At the MS2 level, L12 MnPt3 (Pm-3m) shows a mean atomic volume of 14.5 Å³ per atom. Experimentally, MnPt3 (Pm-3m) has a volume of 14.80 Å³/atom (diffraction).

At the PBE level, orthorhombic Ti₄WCN₄ (Imm2, no. 44) shows a mean atomic volume of 9.8 Å³ per atom.